DFT results

- IrLiTl$_{2}$Cl$_{6}$ in I4/m: DFT (PBEsol) bulk modulus 30 GPa
- AlB$_{4}$N$_{5}$ in I$\bar{4}$m2, -2% axial strain in the [110] direction: evGW0@r2SCAN calculated smallest direct gap 5.287 eV
- Al$_{4}$In$_{2}$N$_{3}$As$_{3}$ in P3m1: PET-MAD-S 1.6 (machine-learned potential) volume 17.7 Å³ per atom
- Zn$_{2}$Mg$_{3}$Ag in Amm2: hybrid DFT (HSE06) formation energy -0.09 eV per atom
- wurtzite InSb in P6$_{3}$mc: DFT (PBEsol) volume 34.6 Å³ per atom [lab value: InSb (F-43m): volume = 33.98 Å³/atom (diffraction)]
- FeSi in Pm-3m, +1% biaxial strain in the (110) plane: DFT (LDA) volume 10.2 Å³ per atom
- CuAgZn2 in Fm-3m: HISS bulk modulus 105 GPa
- Ta$_{2}$AlLuO$_{8}$ in Cmmm, keeping the ScAlTa$_{2}$O$_{8}$ lattice: hybrid DFT (HSE06) calculated band gap 4.12 eV
- alpha-quartz GeO2 in P3121, -3% biaxial strain in the (0001) plane: DFT (r2SCAN) calculated smallest direct gap 4.296 eV [lab value: unstrained GeO2 (hexagonal, quartz type, P3121): band gap = 6.6 eV]
- AgVZr in P4/nmm: r2SCAN-L density of states within about 0.2 eV of the Fermi level 0.868 states/eV per atom
- SrInZn2Ga in Imm2: DFT (PBEsol) formation energy -0.33 eV per atom
- Al$_{2}$Ga$_{2}$In$_{3}$Sb$_{7}$ in I$\bar{4}$m2: DFT (LDA) calculated smallest direct gap 0.177 eV
- SnMgS$_{2}$ in R$\bar{3}$m, at 2 GPa: DFT (r2SCAN) (remark: doubtful: the gap is so narrow that the bands may be crossed or inverted) calculated band gap 0.08 eV
- rock-salt InAs in Fm$\bar{3}$m, +1% (001) biaxial strain: DFT (PBEsol) (remark: without LO-TO splitting) highest zone-center phonon frequency 132 cm⁻¹ [lab value: unstrained InAs (F-43m): highest zone-centre phonon = 216.3 cm⁻¹ (Raman line scan)]
- SrAl3Si in I4mm: DFT (r2SCAN) formation energy -0.26 eV per atom
- Mg$_{2}$KBO$_{3}$Cl$_{2}$ in R32: MS-B86bl mean electron effective mass 0.54 electron masses
- In$_{3}$Te$_{4}$ in R$\bar{3}$m, -1.5% axial strain in the [1$\bar{1}$00] direction: r2SCAN+D3(BJ) lowest optical phonon at the zone centre (negative if imaginary) 14.52 cm⁻¹
- NbV$_{2}$C$_{2}$ in C2/c: WC calculated band gap 0.00 eV
- B$_{7}$PSb$_{6}$ in I$\bar{4}$m2: OFR2 (remark: doubtful: it includes the strain energy of another functional's geometry) formation energy 0.25 eV per atom
- infinite-layer CuCaO$_{2}$, +0.8% (110) biaxial strain: PBEsol+DMFT calculated band gap 0.00 eV [lab value: unstrained CuCaO2 (P4/mmm): band gap = 1.5 eV]
- Pb$_{2}$AgLiI$_{6}$ in R3, at 6 GPa: DFT (r2SCAN) change in volume -16.90 %
- GaFeRh$_{2}$ in P4/mmm: HISS calculated band gap 0.00 eV
- Cs3F2Br in P-3m1: MGGAC (remark: doubtful) mean electron effective mass 0.62 electron masses
- Mo$_{2}$TaN$_{3}$ in R32: LDA (VWN) density of states within about 0.2 eV of the Fermi level 0.513 states/eV per atom